DFT results

Task: estimate the DFT-HSE06 result for RaCaScPO6 in No. 216 (at the lattice parameters of RaCaScSbO6) (remark: doubtful).
Answer: electron effective mass 1.69 electron masses

Q: What does DFT-HSE06 give for RbFeF6 in R-3 (on the lattice of KFeF6)?
A: The electron effective mass is 3.90 electron masses.

Task: estimate the DFT (LDA) result for fcc Ar in Fm-3m.
Answer: electron effective mass 0.50 electron masses
As measured, Ar (Fm-3m) has an electron mass of 0.45 m_e (solid, from Wannier series of CH3I impurity, impurity exciton spectra).

Task: estimate the DFT-r2SCAN result for CuHfNS in No. 166.
Answer: electron effective mass 0.81 electron masses

Task: estimate the DFT (LDA) result for rhombohedral lanthanum gallate in No. 167.
Answer: electron effective mass 0.50 electron masses

Task: estimate the r2SCAN+rVV10 result for GaBN2 in Aem2 (at 1 GPa).
Answer: electron effective mass 0.52 electron masses

Q: What does r2SCAN+rVV10 give for Cs2ScAgF6 (cesium scandium silver fluoride) in No. 225?
A: The electron effective mass is 0.61 electron masses.

Q: What does DFT-HSE06 give for PbHg3S4 in P-43m?
A: The electron effective mass is 0.42 electron masses.

Q: What does HSE12s give for Sc2ZnSnN4 (scandium zinc tin nitride) in No. 6?
A: The electron effective mass is 0.23 electron masses.

Task: estimate the DFT-HSE06 result for Ca2LaCuSe4 in Cmmm (remark: doubtful).
Answer: electron effective mass 0.49 electron masses

Q: What does AK13 give for SeOI2 in Pmmn?
A: The electron effective mass is 0.42 electron masses.

Task: estimate the MS0 result for Cs2NiBrCl5 in I4mm (+2.4% biaxial strain in the (001) plane) (remark: doubtful).
Answer: electron effective mass 1.35 electron masses

Q: What does DFT-HSE06 give for MgHg4S3Se2 in No. 160 (remark: doubtful: the gap is so narrow that the bands may be inverted)?
A: The electron effective mass is 0.05 electron masses.

Q: What does MVS give for C5H9NSe3S in No. 1?
A: The electron effective mass is 1.87 electron masses.

Task: estimate the MVS result for delafossite silver gallium oxide in No. 166 (+2.25% biaxial (0001) strain at constant perpendicular cell length).
Answer: electron effective mass 0.35 electron masses

Task: estimate the rev-vdW-DF2 result for orthorhombic bismuth sulfide ((100)-plane biaxial strain: -1.5%) (remark: doubtful).
Answer: electron effective mass 0.69 electron masses
Measurements on Bi2S3 (Pnma) find an electron mass of 0.76 m_e (polycrystal, 3.4e+19 carriers per cm³, 295 K).

Task: estimate the r2SCAN+rVV10 result for TlAgSe in P4/nmm.
Answer: electron effective mass 0.16 electron masses

Q: What does DFT-HSE06 give for Mg2Zn4Se5S in P1?
A: The electron effective mass is 0.16 electron masses.

Q: What does DFT-HSE06 give for Al2SSe2 in No. 109 (-3.6% axial strain in the [110] direction)?
A: The electron effective mass is 0.44 electron masses.

Q: What does rVV10 give for Kr in Fm-3m (at 6 GPa)?
A: The electron effective mass is 0.34 electron masses.
In the lab, Kr (solid, Fm-3m) at ambient pressure shows an electron mass of 0.5 m_e (from Wannier series of methyl iodide impurity, impurity absorption spectra).

Q: What does r2SCAN+rVV10 give for SnGeO3 in R-3 (+2% uniaxial strain along [11-20], other dimensions held) (remark: doubtful)?
A: The electron effective mass is 0.86 electron masses.

Q: What does vdW-DF2 give for C10H18Br2N4S2Sn in No. 2 (-1.2% axial strain in the [010] direction) (remark: doubtful: the cell's symmetry or starting geometry may have kept it from a lower structure)?
A: The electron effective mass is 3.70 electron masses.

Q: What does r2SCAN+D3(BJ) give for C14H8Se2 in P21/c (+1% biaxial strain in the (100) plane)?
A: The electron effective mass is 2.19 electron masses.

Q: What does DFT-r2SCAN give for C4H4N8O2 in No. 14 (-2.4% axial strain in the [001] direction)?
A: The electron effective mass is 4.70 electron masses.

Q: What does DFT-HSE06 give for Cu2HgSiS2TeSe in No. 1 ((001)-plane biaxial strain: -4.5%)?
A: The electron effective mass is 0.16 electron masses.

Task: estimate the DFT-r2SCAN result for Cu2MnHfS4 (copper manganese hafnium sulfide) in No. 121 ((010)-plane biaxial strain: -1%).
Answer: electron effective mass 0.93 electron masses

Task: estimate the DFT-PBEsol result for Li2TlAsI6 in No. 148.
Answer: electron effective mass 0.47 electron masses

Task: estimate the r2SCAN+D3(BJ) result for C18H4Cl4N4S4 in No. 2 (remark: doubtful).
Answer: electron effective mass 1.68 electron masses

Q: What does DFT-PBEsol give for Cd5S4Te in I-4?
A: The electron effective mass is 0.09 electron masses.

Task: estimate the DFT-PBEsol result for Y2SO6 in No. 121.
Answer: electron effective mass 1.05 electron masses

Task: estimate the PBEsol+U result for LaMnSbO6 in No. 149.
Answer: electron effective mass 1.58 electron masses

Q: What does DFT-PBEsol give for Cs6OSe2 in No. 164 (under 1 GPa)?
A: The electron effective mass is 0.32 electron masses.